Au2SnSb2 (space group R-3m) by PET-OMat-S (machine-learned potential) -> E_form -0.08 eV atom⁻¹
Pb3Ga3Ge2SbO14 (space group P321, no. 150) by r2SCAN -> hole eff. mass (directional harmonic avg.) 1.683 m_0
FeRh4 (space group I4/m, no. 87) by HSE06 (remark: not the ground state) -> near-Fermi-level density of states (DOS, window half-width ≈ 0.4 eV) 0.663 states/eV per atom, DOS spin polarization near EF 7.10 %, largest on-site spin moment 3.721 Bohr magnetons
HfSnS2Se2 (space group Imm2, no. 44) by MS0 (remark: doubtful: it includes the strain energy of another functional's geometry) -> E_form -0.90 eV atom⁻¹
antifluorite Li2Te, biaxially strained by -1% in the (001) plane by r2SCAN+D3(BJ) -> strain energy Es 0.801 meV atom⁻¹, mean in-plane stress (negative in compression) -0.583 GPa
PdNiAuSn (space group I-4m2, no. 119) by PBEsol -> bulk modulus 169 GPa
Ta2WTiC4 (space group Cmmm) by HSE06 (remark: doubtful: it includes the strain energy of another functional's geometry) -> E_form -0.62 eV atom⁻¹
HfMnIrRh (space group F-43m, no. 216) by r2SCAN (remark: without LO-TO splitting) -> highest-frequency Γ mode without LO–TO splitting 210 cm⁻¹
SrTaP2O8 (space group C2/m, no. 12), keeping the SrVP2O8 lattice by HSE06 -> calculated band gap Eg 0.00 eV
NbRh7 (space group Fm-3m) by PBEsol -> average volume per atom 13.9 Å³ per atom
In3AsS2Se4 (space group Cm, no. 8) by BEEF-vdW -> average volume per atom 27.2 Å³ per atom
CsRbNa4Cu2S4 (space group Cmmm, no. 65) by r2SCAN -> relative permittivity εr (electronic contribution, averaged over directions) 3.443, isotropically averaged refractive index n(λ → ∞) 1.855
delafossite ScCuO2 (space group R-3m), -0.8% uniaxial strain along [1-100] by r2SCAN+D3(BJ)-ATM -> static k value 12.2
VRuCo2 (space group P4/mmm, no. 123) by PBEsol -> near-Fermi-level density of states (DOS, window half-width ≈ 0.4 eV) 1.021 states/eV per atom, highest Γ-point phonon frequency of the simulation cell 307.5 cm⁻¹
NbTaAl10 (space group P312, no. 149) by LDA+SOC -> average volume per atom 15.7 Å³ per atom
BaPtBiO6 (space group P312) by HSE06 (remark: doubtful: the run may have ended in a false, metastable or unconverged electronic or spin state; without LO-TO splitting) -> highest-frequency Γ mode without LO–TO splitting 712 cm⁻¹
Ba2CoZnO2Se2 (space group P3m1), on the lattice of Sr2CoZnO2Se2 by HSE06 -> calculated band gap Eg 2.56 eV
Na3VS3Se (space group R3m, no. 160), keeping the Ag3VS3Se lattice by r2SCAN -> lowest optical phonon frequency at Γ (imaginary shown as negative) -107.5 cm⁻¹
AuGaTe2 (space group I-42d) by BEEF-vdW -> average volume per atom 32.0 Å³ per atom
HfPtNi2 (space group P4/mmm, no. 123) by r2SCAN -> near-Fermi-level density of states (DOS, window half-width ≈ 0.2 eV) 0.241 states/eV per atom, average vF 2.825 10⁵ m/s
MgZnS2 (space group P-4m2, no. 115) by r2SCAN -> relative energy E_rel (reference: R3m structure) -2.72 meV atom⁻¹
Ca2AgInS4 (space group Cm) by PET-OMAD-S (machine-learned potential) (remark: without LO-TO splitting) -> highest-frequency Γ mode without LO–TO splitting 296 cm⁻¹
AgGaTe2 (space group R3m) by r2SCAN -> average volume per atom 31.3 Å³ per atom [expt.: AgGaTe2 (I-42d): volume = 29.51 Å³/atom (diffraction)]
WMo3C4 (space group Pmm2, no. 25) by TM -> near-Fermi-level density of states (DOS, window half-width ≈ 0.2 eV) 0.195 states/eV per atom
PdTl2F6 (space group Fm-3m, no. 225) by BLYP -> calculated Eg (direct) 1.595 eV
SrBaO4 (space group C2/m, no. 12) by PBEsol -> static k value 15.8
MgPb2Sn2Se5 (space group Imm2, no. 44) by TM -> average volume per atom 26.4 Å³ per atom
MgCdSn2P2As2 (space group P1, no. 1), +3% [100] uniaxial strain by HSE06 -> lowest optical phonon frequency at Γ (imaginary shown as negative) 63.63 cm⁻¹
LiO (space group C2/m, no. 12) by GW (G₀W₀@r2SCAN) -> calculated Eg (direct) 6.657 eV [expt.: LiO (P63/mmc): optical gap = 3.0 eV (powder, 295 K, UV/Vis diffuse reflectance)]
ScGaAl2N4 (space group P2/m, no. 10) by PBEsol -> calculated band gap Eg 1.56 eV
Zn3InSnSe2 (space group R-3m) by HSE06 -> average volume per atom 20.8 Å³ per atom
Ir4Sb4TeSe3 (space group R3, no. 146) by PET-OMAD-S (machine-learned potential) -> bulk modulus 135 GPa